{"compound": "L10 ZnPt", "space_group": "No. 123", "system": "at the lattice parameters of MnPt", "method": "hybrid DFT (HSE06)", "computed band gap [eV]": 0.00}
{"compound": "CuSnAsSe", "space_group": "R3m", "method": "PBEsol+SOC", "computed band gap [eV]": 0.00}
{"compound": "BaSrAl₂Ga₂O₈", "space_group": "No. 147", "system": "biaxially strained by +1% in the (0001) plane", "method": "WC", "computed band gap [eV]": 3.39}
{"compound": "SrPt₃In₂", "space_group": "No. 191", "system": "at the lattice parameters of SrPt₃Al₂", "method": "hybrid DFT (HSE06)", "computed band gap [eV]": 0.00}
{"compound": "Mg2TaN3", "space_group": "C2/m", "method": "hybrid DFT (HSE06)", "computed band gap [eV]": 2.15}
{"compound": "TiV3C2", "space_group": "P3m1", "method": "DFT (r2SCAN)", "computed band gap [eV]": 0.00}
{"compound": "Ir₂RhCu", "space_group": "No. 119", "method": "r2SCAN-L", "computed band gap [eV]": 0.00}
{"compound": "BaSi₄O₉", "space_group": "No. 5", "method": "DSH", "computed band gap [eV]": 8.27}
{"compound": "Pb₂GeSiTe₈", "space_group": "No. 12", "method": "r2SCAN+rVV10", "computed band gap [eV]": 0.00}
{"compound": "SrIrGa3", "space_group": "I4mm", "method": "SCAN", "computed band gap [eV]": 0.00}
{"compound": "AlSbO4", "space_group": "Cmcm", "method": "DD-r2SCANH", "computed band gap [eV]": 4.58}
{"compound": "Pt₃S₄Te₂", "space_group": "No. 12", "method": "r2SCAN+rVV10", "remark": "doubtful: the k-points may have missed a band edge, or a crossing of bands", "computed band gap [eV]": 0.24}
{"compound": "2H-barium nickelate", "system": "ε_[0001] = -2%, uniaxial", "method": "hybrid DFT (HSE06)", "computed band gap [eV]": 3.32}
{"compound": "Zr₃VRu₄", "space_group": "No. 229", "method": "HISS", "computed band gap [eV]": 0.00}
{"compound": "beta-MgAgSb", "space_group": "P4/nmm", "method": "hybrid DFT (HSE06)", "computed band gap [eV]": 0.00, "experiment": "MgAgSb (I-4c2): band gap 0.16 eV (estimate from experiment)"}
{"compound": "PtCuGa₄", "space_group": "No. 123", "method": "hybrid DFT (HSE06)", "computed band gap [eV]": 0.00}
{"compound": "MnAg8", "space_group": "I4/mmm", "method": "hybrid DFT (HSE06)", "remark": "not the ground state", "computed band gap [eV]": 0.00}
{"compound": "Ni₈SnGe", "space_group": "No. 12", "system": "at the lattice parameters of Pd₈SnGe", "method": "DFT (r2SCAN)", "computed band gap [eV]": 0.00}
{"compound": "Zr2AuGa", "space_group": "I4/mmm", "method": "hybrid DFT (HSE06)", "computed band gap [eV]": 0.00}
{"compound": "Au₃Ag₂In", "space_group": "No. 187", "method": "HSEsol", "computed band gap [eV]": 0.00}
{"compound": "Tl2ZrCl4IBr", "space_group": "Cm", "system": "+1.5% biaxial strain in the (001) plane", "method": "vdW-DF3-opt1", "computed band gap [eV]": 2.35}
{"compound": "TiSnS4", "space_group": "P-3m1", "method": "r2SCAN+D3(BJ)", "computed band gap [eV]": 0.68}
{"compound": "RbYTe₂", "space_group": "No. 160", "system": "at the lattice parameters of CsYTe₂", "method": "B1WC", "computed band gap [eV]": 2.27}
{"compound": "B1 magnesium selenide", "method": "PBEsol+D3", "computed band gap [eV]": 1.86, "experiment": "MgSe (zinc blende, F-43m): band gap 4.05 eV (300 K)"}
{"compound": "Co₂RuSi₂", "space_group": "No. 139", "system": "biaxially strained by -1% in the (001) plane", "method": "mBEEF", "computed band gap [eV]": 0.00}
{"compound": "CdZnO₂", "space_group": "No. 115", "system": "at the lattice parameters of MgZnO₂", "method": "PBEsol0+SOC", "computed band gap [eV]": 2.16}
{"compound": "scandium monotelluride (ScTe)", "space_group": "No. 194", "system": "biaxially strained by -0.8% in the (0001) plane", "method": "r2SCAN+SOC", "computed band gap [eV]": 0.00}
{"compound": "LaFBrI", "space_group": "R3m", "method": "rVV10", "computed band gap [eV]": 2.69}
{"compound": "In5As2Sb3", "space_group": "R3m", "method": "optB86b-vdW", "computed band gap [eV]": 0.00, "experiment": "InAs0.4Sb0.6 (alloy, F-43m): optical gap 0.1 eV (298 K, approximate composition of gap minimum; may be raised by Moss-Burstein shift, optical absorption)"}
{"compound": "CaMg₇", "space_group": "No. 187", "method": "hybrid DFT (HSE06)", "computed band gap [eV]": 0.00}
{"compound": "HfRh₂Ga", "space_group": "No. 139", "method": "HISS", "computed band gap [eV]": 0.00}
{"compound": "Ru₅Ni", "space_group": "No. 187", "method": "hybrid DFT (HSE06)", "computed band gap [eV]": 0.00}